1. orthorhombic NiIrMnV (space group Pmmm): r2SCAN (remark: doubtful) cell volume per atom 12.8 Å³ per atom
2. tetragonal SnGe7C2 (space group I-4m2), (100) in-plane biaxial strain of +2%: PBEsol cell volume per atom 19.3 Å³ per atom
3. orthorhombic Li2RbCsCl4 (space group Amm2): r2SCAN cell volume per atom 28.2 Å³ per atom
4. anatase titanium(IV) oxide, uniaxial strain ε = +0.8% along [001]: r2SCAN cell volume per atom 11.4 Å³ per atom [measured: unstrained TiO2 (I41/amd): volume 11.36 Å³/atom (diffraction)]
5. trigonal Ti3S2Se2Te2 (space group P3m1): BEEF-vdW cell volume per atom 24.6 Å³ per atom
6. NiWO4 (space group P2/c), -0.75% biaxial strain in the (010) plane: MACE-MPA-0 (machine-learned potential) (remark: not the ground state) cell volume per atom 11.2 Å³ per atom [measured: unstrained NiWO4 (P2/c): volume 10.65 Å³/atom (diffraction)]
7. V4MoW3 (space group Fmmm): SevenNet-0 (machine-learned potential) cell volume per atom 14.9 Å³ per atom
8. CdZn3STe3 (space group R3m): r2SCAN+rVV10 cell volume per atom 27.2 Å³ per atom
9. Ti3Rh2Ag (space group P4/mmm): r2SCAN+rVV10 cell volume per atom 15.5 Å³ per atom
10. tetragonal Ga2ZnLu (space group P4/mmm): HSE06 cell volume per atom 18.2 Å³ per atom
11. tetragonal Al6PdCa (space group P4/mmm), (001) in-plane biaxial strain of -1.6%: PBEsol cell volume per atom 18.8 Å³ per atom
12. tetragonal ZnRhIrTa (space group I-4m2): r2SCAN+rVV10 cell volume per atom 14.5 Å³ per atom
13. tetragonal Al2Pt2Ba (space group I4/mmm): optPBE-vdW cell volume per atom 22.1 Å³ per atom
14. trigonal MoNbSi2C4 (space group P3m1), external pressure of 4 GPa: r2SCAN cell volume per atom 11.8 Å³ per atom
15. Ga2Al2N3As (space group P3m1), at 5 GPa: r2SCAN cell volume per atom 12.8 Å³ per atom
16. orthorhombic SnV3O8 (space group Immm): PBEsol cell volume per atom 10.3 Å³ per atom